{"compound": "zinc telluride", "space_group": "No. 180", "experimental value": "ZnTe (F-43m): volume 28.22 Å³/atom (diffraction)", "method": "Stillinger-Weber (force field)", "remark": "doubtful: it relaxed to a cell whose proportions differ from the given one's by over 8%", "volume [Å³/atom]": 26.8}
{"compound": "Ca2HfO6Zr", "space_group": "No. 123", "method": "r²SCAN", "remark": "doubtful", "hole mass (harmonic mean over directions) [m_e]": 1.299}
{"compound": "OSe5Sr2Zr2", "space_group": "No. 38", "system": "at 3 GPa", "method": "GGA-PBE", "volume [Å³/atom]": 25.0}
{"compound": "yttrium oxyselenide", "space_group": "No. 164", "system": "-2% uniaxial strain along [0001]", "method": "GGA-PBE", "mean electron mass [m_e]": 0.65}
{"compound": "O5SSn2", "space_group": "No. 12", "system": "on the lattice of Pb2SO5", "method": "r²SCAN", "mean electron mass [m_e]": 0.59}
{"compound": "Ba2O6SnZr", "space_group": "No. 123", "method": "AM05", "hole mass (harmonic mean over directions) [m_e]": 1.291}
{"compound": "cubic elpasolite CrF6KRb2", "experimental value": "volume 17.14 Å³/atom (diffraction)", "method": "GGA-PBE", "volume [Å³/atom]": 18.0}
{"compound": "4H-silicon carbide", "system": "+0.8% uniaxial strain along [1-100]", "experimental value": "unstrained SiC (4H, P63mc): hole mass 1 m_e (density-of-states)", "method": "GGA-PBEsol", "hole mass (harmonic mean over directions) [m_e]": 0.764, "energy relative to the unstrained cell [meV/atom]": 0.816, "uniaxial stress, positive in tension [GPa]": 3.688}